When orthorhombic ZnHg2PbTe4 (space group Pmm2, no. 25) (-0.5% biaxial strain in the (001) plane) is calculated with DFT-HSE06, the computed energy gap is 0.63 eV.
When cubic zinc sulfide (-1% biaxial strain in the (001) plane) is calculated with DFT-r2SCAN, the computed energy gap is 2.88 eV. Experiment gives unstrained ZnS (sphalerite, F-43m) a band gap of 3.67 eV.
We ran GW (G0W0@PBE) on hexagonal ordered W0.5Mo0.5Se2 (space group P-6m2, no. 187) (+2.4% biaxial strain in the (0001) plane) and found that its computed energy gap is 1.10 eV. Measurements on W0.5Mo0.5Se2 (monolayer, P63/mmc) find an optical gap of 1.65 eV (monolayer, 12 K, photoluminescence).
When orthorhombic Zr2SiGeO8 (space group Imm2, no. 44) is calculated with DFT (LDA), the computed energy gap is 2.26 eV.
We ran PBE0 on Sc2InAlO6 (space group R3) and found that its computed energy gap is 5.94 eV.
We ran DFT-PBEsol on FePt2Mn (space group Pmmm) (-3% uniaxial strain along [010]) and found that its computed energy gap is 0.00 eV.
When trigonal GaInSSe (space group P3m1, no. 156) (-1.5% biaxial strain in the (0001) plane) is calculated with GLLB-SC, the computed energy gap is 1.81 eV.
We ran PBE0 on monoclinic Ca2GeO4 (calcium orthogermanate) (space group P21/c, no. 14) and found that its computed energy gap is 6.51 eV.
When hexagonal ScInSe3 (space group P63/mmc, no. 194) is calculated with PBE0, the computed energy gap is 1.41 eV.
When tetragonal GaIn2N3 (space group I-4m2, no. 119) is calculated with DFT (LDA), the computed energy gap is 0.00 eV.
When 2H-tungsten diselenide (at 6 GPa) is calculated with GW (G0W0@LDA) (remark: doubtful), the computed energy gap is 0.73 eV. Experiment gives WSe2 (P63/mmc) at ambient pressure a band gap of 1.2 eV (indirect).
We ran PBE+D3(BJ) on rhombohedral Bi2In2Te3 (space group R-3m, no. 166) and found that its computed energy gap is 0.00 eV.
When wurtzite cadmium selenide is calculated with DFT-HSE06, the computed energy gap is 1.63 eV. When it is measured, the band gap is 1.7 eV (hexagonal).
When rhombohedral K (potassium) (space group R-3m, no. 166) is calculated with DFT (LDA), the computed energy gap is 0.00 eV. In the lab, K (bcc, Im-3m) shows a band gap of 0 eV (a metal, no gap).
We ran DFT-PBEsol on elpasolite InKRb2F6 and found that its computed energy gap is 5.37 eV.
When monoclinic GeSi2N4 (space group Pm, no. 6) (-2% uniaxial strain along [001]) is calculated with DFT-PBE, the computed energy gap is 3.41 eV.